Q: What does DFT (PBE) give for Al3AsSb2 (I-4m2, tetragonal)?
A: The atomic volume is 27.9 A^3/atom.

Task: estimate the DFT (PBE) result for Li2PdH2 (I4/mmm, tetragonal).
Answer: atomic volume 10.0 A^3/atom

Task: estimate the SevenNet-0 (machine-learned potential) result for HfSiC2 (P3m1, trigonal).
Answer: minimum optical phonon frequency ω_min at the Γ point (imaginary modes negative) 156.4 cm-1

Task: estimate the HSE06@PBE result for Sr2PI (R-3m, rhombohedral) (cell parameters taken from Ca2PI).
Answer: calculated E_gap 1.75 eV

Task: estimate the DFT (PBEsol) result for SnSiO4 (I-4, tetragonal).
Answer: formation enthalpy -2.11 eV/atom

Q: What does DFT (PBEsol) give for CsCl-type ScCd?
A: The single-crystal elastic constant C44 is 63.30 GPa, the unscreened plasma energy averaged over polarisation directions is 4.165 eV, the direction-averaged ρλ is 11.27 10⁻¹⁶ Ω m², the Hill-averaged Poisson ratio is 0.295, the longitudinal sound velocity vl (polycrystalline) is 4.484 km/s and the aggregate shear-wave velocity VS is 2.418 km/s.

Q: What does DFT (LDA) give for CdZnSe2 (P-4m2)?
A: The minimum optical phonon frequency ω_min at the Γ point (imaginary modes negative) is 49.64 cm-1.

Q: What does PET-MAD-S 1.6 (machine-learned potential) give for ZrWN (P4/nmm, tetragonal)?
A: The atomic volume is 14.2 A^3/atom.

Task: estimate the DFT (r2SCAN) result for IrO2 (P42/mnm) (+2.4% biaxial strain in the (001) plane).
Answer: basal-plane resistivity due to electron-phonon scattering at 300 K 8.773 micro-ohm cm, phonon-induced electrical resistivity in the c direction at 300 K 15.70 micro-ohm cm, λe-ph 0.181 and electron mean free path at 300 K 12.97 nm
In experiments on unstrained IrO2 (rutile, P42/mnm), the resistivity is 28 μΩ cm (single crystal, in the basal plane, 300 K, resistivity) and the resistivity is 49 μΩ cm (single crystal, along c, 300 K, resistivity).

Q: What does DFT (r2SCAN) give for breithauptite (NiSb) (P6_3/mmc, hexagonal)?
A: The electronic density of states near the Fermi level (within about 0.2 eV) is 0.465 states/eV per atom and the average electron speed at the Fermi level is 7.029 10⁵ m/s.

Q: What does PBEsol+D3 give for InAl2P2As (I-4m2) (+1.5% biaxial strain in the (001) plane)?
A: The calculated E_gap is 1.43 eV.

Task: estimate the PET-OMat-S (machine-learned potential) result for HfTiN (Pmn2_1, orthorhombic).
Answer: atomic volume 14.0 A^3/atom

Q: What does DFT (r2SCAN) give for ZrTaC2 (P4/mmm, tetragonal)?
A: The formation enthalpy is -0.90 eV/atom.

Task: estimate the PET-OMat-S (machine-learned potential) result for MoSi2C3 (P3m1, trigonal).
Answer: G_Hill 102.5 GPa, aggregate Young's modulus Y (VRH) 263.6 GPa, single-crystal elastic constant C11 363.5 GPa, single-crystal elastic constant C12 121.6 GPa, single-crystal elastic constant C13 110.1 GPa and single-crystal elastic constant C33 434.3 GPa

Task: estimate the PET-OMat-S+D3(BJ) (machine-learned potential) result for BeMoO4 (F-43m, cubic) (remark: without LO-TO splitting).
Answer: highest Γ-point phonon frequency 999 cm-1

Task: estimate the LAK result for AlBNAs (R3m, rhombohedral).
Answer: atomic volume 12.6 A^3/atom

Task: estimate the GW (G0W0@PBE) result for rock-salt SrO (Fm-3m, cubic) ((111) biaxial strain, ε = +0.5%).
Answer: calculated minimum direct band gap 5.009 eV
Experiment gives unstrained SrO (NaCl type, Fm-3m) a smallest direct gap of 5.79 eV (single crystal, 2 K, direct gap at X point).

Task: estimate the DFT (PBEsol) result for W (Im-3m, cubic) ((001) biaxial strain, ε = -3%).
Answer: in-plane ρ0 × λ (⊥ c) 6.821 10⁻¹⁶ Ω m², product of resistivity and electron mean free path along the c direction 7.047 10⁻¹⁶ Ω m², E_strain 55.94 meV/atom and mean in-plane stress σ∥ (positive = tensile) -19.93 GPa

Q: What does DFT (LDA) give for gamma TiAl (uniaxially strained by -0.8% along [110])?
A: The atomic volume is 15.3 A^3/atom.

Task: estimate the DFT (r2SCAN) result for NaN3 (R-3m, rhombohedral) (uniaxially strained by +2% along [11-20]) (remark: doubtful: the cells may differ in a second way, such as a distortion that only some of them made, so their differences needn't come from the stated change).
Answer: atomic volume 13.8 A^3/atom

Q: What does DFT (PBEsol) give for MgHgS2 (P-4m2, tetragonal)?
A: The formation enthalpy is -0.79 eV/atom.

Q: What does PBE+D3(BJ) give for 2H-SnS2 (P-3m1) (+1.6% biaxial strain in the (0001) plane, other dimensions held)?
A: The mean NN distance is 2.600 Å, the shortest S–X distance (X in the first shell) is 2.600 Å and the longest S–neighbour distance in the first coordination sphere is 2.600 Å.

Q: What does DFT (PBEsol) give for KLiTe (P4/nmm)?
A: The bulk modulus K is 21 GPa.

Task: estimate the DFT (PBEsol) result for rock-salt ZrN ((001) biaxial strain, ε = +3.6%).
Answer: atomic volume 12.5 A^3/atom
Experimentally, unstrained ZrN (Fm-3m) has a volume of 11.99 Å³/atom (diffraction).